DFT results

Within SCAN, the (11-20) surface of MgGeN2 (space group P3m1) (11.2 Å film) is found to have a theoretical VBM–CBM gap of 0.93 eV. As measured, MgGeN2 (Pna21) has a band gap of 4.28 eV (film, optical transmittance).

Within GGA-PBEsol, the (11-20) face of Cu<sub>2</sub>GaBi (space group #187) (t<sub>film</sub> = 6.1 Å) is found to have a surface energy of 0.85 J m-2.

The (10-10) surface of MgCd2Zn3O6 (space group P31m) (15.3 Å film) was studied in r²SCAN+D4, where its ionization potential equals 5.82 eV.

CsRbPdBr<sub>6</sub> (space group #216) was studied in SCAN, where its theoretical VBM–CBM gap equals 0.84 eV.

Within MACE-MPA-0 (machine-learned potential), TcNi (space group #123) is found to have an average volume per atom of 12.6 Å³/atom.

Within PET-OMat-S (machine-learned potential), the point defect As<sub>S</sub><sup>0</sup> (next to 1 P) in Na<sub>6</sub>AsPS<sub>8</sub> (space group #81) (32-atom host supercell, chemical potentials taken from the elemental phases) is found to have a formation energy of 2.29 eV.

The point defect Rb<sub>Ba</sub> in BaIr<sub>2</sub>P<sub>2</sub> (space group #139) (1 out of 5) was studied in optB88-vdW (remark: doubtful: it includes the strain energy of another functional's geometry), where its ΔE<sub>sub</sub> equals 0.99 eV.

Se substituting for Cl in NaO3Cl (space group P-1) (1 in 6) was studied in PBEsol+D3(BJ), where its total magnetization of the cell equals 1 Bohr magnetons and its maximum atom-resolved spin moment equals 0.272 Bohr magnetons.

Within HSE06@PBE, In3GaSe4 (space group P3m1) is found to have a theoretical largest eigenvalue gap in the neighborhood of the Fermi level of 0.957 eV and a theoretical E<sub>LUMO</sub> − E<sub>HOMO</sub> of 0.957 eV.

Within r2SCAN meta-GGA, Os<sub>3</sub>Sn<sub>15</sub>O<sub>14</sub> (space group #8) is found to have a lattice parameter a of 12.46 angstrom, a unit-cell parameter b of 7.128 angstrom and a unit-cell parameter c of 13.01 angstrom.

Within r2SCAN meta-GGA, ordered In<sub>0.5</sub>Ga<sub>0.5</sub>Te (space group #123) is found to have an average DOS within approximately ±0.4 eV of the Fermi level of 0.404 states/eV per atom.

Within DFT-LDA, titanium monosulphide (space group #187) is found to have an avg. Fermi velocity v<sub>F</sub> of 2.272 10⁵ m/s.

Within LAK, a neutral Al vacancy (site 1 of 2) in InGa2Al2As5 (space group Cm) (30-atom cell) (remark: doubtful: the moment doesn't fit the electron count, so bands are partly filled on this k-mesh) is found to have a theoretical largest eigenvalue gap in the neighborhood of the Fermi level of 0.550 eV and a theoretical E<sub>LUMO</sub> − E<sub>HOMO</sub> of 0.000 eV.

An ultrathin sheet of ZrSn<sub>3</sub>Se<sub>8</sub> (space group #164) (2-layer) was studied in HSE06 hybrid DFT, where its theoretical smallest direct gap equals 0.929 eV.

An ultrathin sheet of beta-anhydrous magnesium chloride (4-layer) was studied in rVV10, where its electron affinity χ equals 2.61 eV.

Rb substituting for K in K2Na3Br5 (space group I4/mmm) (1 in 10) was studied in GGA-PBEsol, where its ΔE<sub>sub</sub> equals 0.13 eV.

Within optB88-vdW, the (100) surface of ZrCuSiAs (space group P4/nmm) (7.3 Å film) is found to have an average DOS within approximately ±0.2 eV of the Fermi level of 0.520 states/eV per atom.

The (100) face of Cr<sub>3</sub>B<sub>4</sub> (space group #71) (t<sub>film</sub> = 4.4 Å) was studied in GGA-PBE (remark: doubtful), where its average DOS within approximately ±0.2 eV of the Fermi level equals 0.819 states/eV per atom.

Within DFT-LDA, a sheet of BiSbSeTe2 (space group C2/m) (1 layer) is found to have an electron affinity χ of 4.68 eV.

Within DFT-LDA, Hf<sub>4</sub>CN<sub>2</sub> (space group #139) is found to have a lattice parameter a of 4.476 angstrom, a unit-cell parameter c of 9.088 angstrom, a ρ of 13.76 g/cm3, a nearest-neighbor distance averaged over all atoms of 2.210 angstrom and a closest atom–atom distance of 2.171 angstrom.

The point defect Se<sub>I</sub> in potassium tetrafluoroiodate(III) (space group #69) (1 out of 4) was studied in AM05 (remark: doubtful: it includes the strain energy of another functional's geometry), where its ΔE<sub>sub</sub> equals 0.20 eV.

The (001) face of orthorhombic tungsten hemicarbide (t<sub>film</sub> = 10.4 Å) was studied in r2SCAN meta-GGA, where its average DOS within approximately ±0.2 eV of the Fermi level equals 0.583 states/eV per atom.

Within SevenNet-l3i5 (machine-learned potential), the (001) surface of MnP-type PtGe (space group Pnma) (9.2 Å film) is found to have a surface energy of 0.88 J m-2.

Within r2SCAN meta-GGA, Ag substituting for Ni in FeNi4 (space group C2/m) (1 in 24) is found to have an average DOS within approximately ±0.4 eV of the Fermi level of 0.938 states/eV per atom, a spin polarisation near the Fermi level of -69.43 %, a total magnetization of the cell of 34.54 Bohr magnetons and a maximum atom-resolved spin moment of 3.154 Bohr magnetons.